* Ti2RhPdGa2 (space group P-6m2): PBEsol formation energy -0.74 eV per atom
* beta-niobium monohydride: PBEsol bulk modulus 196 GPa
* Al4HfTiO10 (space group Amm2): DD-r2SCANH calculated band gap 6.27 eV
* AgGaSe2O8 (space group C2/m): HSE06 formation energy -0.85 eV per atom
* δ-Al3Ni2 (space group P-3m1), +0.75% shear strain between [0001] and [11-20]: r2SCAN lowest optical phonon at the zone centre (negative if imaginary) 207.8 cm⁻¹
* CaMgBiBr (space group R-3m): PBEsol+D3 (remark: doubtful: it relaxed to a cell whose proportions differ from the given one's by over 8%) volume 29.1 Å³ per atom
* ordered AlP0.875As0.125 (space group R3m): LDA (remark: doubtful: it includes the strain energy of another functional's geometry) formation energy -0.59 eV per atom
* wolframite-type ScTaO4 (space group P2/c), +1% uniaxial strain along [100]: r2SCAN+D3(BJ) (remark: without LO-TO splitting) highest zone-center phonon 834 cm⁻¹
* Sc4HfTiIr6 (space group C2/m), -1% biaxial strain in the (100) plane: PBEsol (remark: without LO-TO splitting) highest zone-center phonon 301 cm⁻¹
* In4GeBi2S (space group I-42m): SCAN+rVV10 formation energy -0.14 eV per atom
* InGaPAs (space group R3m): HSE06 calculated band gap 0.76 eV
* LuBi2O4Cl (space group P4/mmm), on the lattice of SmBi2O4Cl: HSE06 calculated smallest direct gap 2.789 eV
* Ag4CaBi2 (space group R-3m): PBEsol calculated band gap 0.00 eV
* Mg3RhGa2 (space group Immm): MACE-MPA-0 (machine-learned potential) (remark: doubtful: it relaxed to a cell whose proportions differ from the given one's by over 8%) shear modulus (Hill average) 29.25 GPa, Young's modulus (Hill average) 76.60 GPa, Poisson's ratio (Hill average) 0.309, longitudinal speed of sound in a polycrystal 4.713 km/s, transverse speed of sound in a polycrystal 2.477 km/s, elastic Debye temperature 312.9 K
* Ge3As4 (space group P63/m): r2SCAN density 4.554 g/cm³, mean distance to the nearest neighbour 2.468 Å, lattice constant a 10.38 Å, lattice constant c 4.043 Å, mean distance from the As site to its 3 nearest neighbours 2.479 Å
* In2Ga2AlN5 (space group R3m): PET-OMat-S (machine-learned potential) volume 13.2 Å³ per atom
* tetragonal GeP (space group I4mm): LDA (remark: doubtful: it includes the strain energy of another functional's geometry) energy relative to the P-3m1 structure -2.82 meV/atom
* Sr4HfPbO8 (space group P2/m), +6.75% shear strain between [001] and [010]: GW (G₀W₀@PBEsol) calculated smallest direct gap 3.021 eV
* ordered In0.4Al0.6P (space group I-4m2): PBEsol (remark: doubtful) electron effective mass 0.33 electron masses
* magnesite (MgCO3) (space group R-3c): HSE06+BSE binding energy of the lowest direct exciton 3.390 eV, energy of the lowest bright exciton 5.752 eV, refractive index at 589 nm with excitons 1.712; vs observed: refractive index = 1.634 (calcite type, geometric mean of ordinary (twice) and extraordinary indices)
* Sc3O (space group R-3c): HSE06 (remark: doubtful: it includes the strain energy of another functional's geometry) formation energy -1.50 eV per atom
* hexagonal cadmium(II) telluride, +2% biaxial strain in the (11-20) plane: PBEsol lowest optical phonon at the zone centre (negative if imaginary) 29.21 cm⁻¹
* stibnite diantimony trisulfide (space group Pnma), +4.5% biaxial strain in the (001) plane, other dimensions held: rVV10 calculated smallest direct gap 1.031 eV; vs observed: unstrained Sb2S3 (Pnma): smallest direct gap = 1.72 eV (single crystal, optical absorption)
* Hf4CN3 (space group P-3m1): r2SCAN+SOC volume 11.8 Å³ per atom
* ScAlWO6 (space group P-31c): r2SCAN lowest optical phonon at the zone centre (negative if imaginary) 110.3 cm⁻¹, mean electronic relative permittivity 4.717, long-wavelength refractive index (mean over directions) 2.172, birefringence (extraordinary less ordinary index) -0.090
* MgCuZnCdSe4 (space group I-4), at 6 GPa: HSE06 (remark: doubtful: it relaxed to a cell whose proportions differ from the given one's by over 8%) density of states within about 0.2 eV of the Fermi level 0.487 states/eV per atom
* SrTaP2O8 (space group C2/m), -1% biaxial strain in the (001) plane: PET-OMAD-S (machine-learned potential) volume 13.4 Å³ per atom
* wurtzite mercury(II) sulfide (space group P6_3mc): HSE06+D3(BJ) (remark: doubtful: it includes the strain energy of another functional's geometry) energy relative to the zinc blende structure 2.77 meV/atom
* ordered Mg0.5Zn0.5O (space group P-6m2), at 1.5 GPa: HSE06@PBE calculated band gap 3.04 eV; vs observed: Mg0.5Zn0.5O (alloy, P63mc): band gap = 4.5 eV (film)
* ordered ZrBr2.5Cl0.5 (space group Amm2): LDA (remark: doubtful: it includes the strain energy of another functional's geometry) formation energy -1.77 eV per atom
* WNbC2 (space group Pmm2): r2SCAN+SOC formation energy -0.20 eV per atom
* ordered Ge0.25Sn0.5Si0.25 (space group Cm): LDA density of states within about 0.4 eV of the Fermi level 0.130 states/eV per atom